When unstrained SiO2 (rutile (stishovite), P42/mnm) is measured, the highest zone-centre phonon is 967 cm⁻¹ (Raman scattering). Within PBEsol, beta-cristobalite SiO2 [I-42d] ([110]–[001] shear strain: +3%) (remark: without LO-TO splitting) is found to have a highest-frequency Γ mode without LO–TO splitting of 1105 cm-1.

Al5P2AsN2 [I-4m2] (P = 6 GPa) was studied in r2SCAN+D4 (remark: without LO-TO splitting), where its highest-frequency Γ mode without LO–TO splitting equals 662 cm-1.

Hg6S2Se3Te [P3m1] was studied in PET-OMat-S (machine-learned potential) (remark: without LO-TO splitting), where its highest-frequency Γ mode without LO–TO splitting equals 238 cm-1.

Within PBEsol, ZrGa2ZnN4 [I-4] (remark: without LO-TO splitting) is found to have a highest-frequency Γ mode without LO–TO splitting of 692 cm-1.

RbCdGaBr6 [P312] (on the lattice of RbCdInBr6) was studied in r2SCAN (remark: without LO-TO splitting), where its highest-frequency Γ mode without LO–TO splitting equals 189 cm-1.

Within rVV10, TiP2O6F2 [P-3m1] (+1.5% biaxial strain in the (0001) plane, other dimensions held) (remark: without LO-TO splitting) is found to have a highest-frequency Γ mode without LO–TO splitting of 1081 cm-1.

Ni2Nb [P6/mmm] was studied in HISS (remark: without LO-TO splitting), where its highest-frequency Γ mode without LO–TO splitting equals 282 cm-1.

Sn2InPtBa [Imm2] (ε_biax = +0.8% in the (001) plane) was studied in r2SCAN (remark: without LO-TO splitting), where its highest-frequency Γ mode without LO–TO splitting equals 169 cm-1.

Within MACE-MPA-0 (machine-learned potential), MgCa2N2 [C2/m] (ε_biax = +0.5% in the (001) plane) (remark: without LO-TO splitting) is found to have a highest-frequency Γ mode without LO–TO splitting of 521 cm-1.

Ir3Ca2As [R-3m] was studied in SevenNet-l3i5 (machine-learned potential) (remark: without LO-TO splitting), where its highest-frequency Γ mode without LO–TO splitting equals 240 cm-1.

Experiment gives unstrained Nb2O5 (N, C2/m) a highest zone-centre phonon of 995 cm⁻¹ (298 K). Within r2SCAN, R-Nb2O5 (-3% strain along the [001] axis, no transverse cell relaxation) (remark: without LO-TO splitting) is found to have a highest-frequency Γ mode without LO–TO splitting of 839 cm-1.

Al2Ga3N4P [R3m] ((10-10) in-plane biaxial strain of +1%, no out-of-plane cell relaxation) was studied in PET-OMAD-S (machine-learned potential) (remark: without LO-TO splitting), where its highest-frequency Γ mode without LO–TO splitting equals 722 cm-1.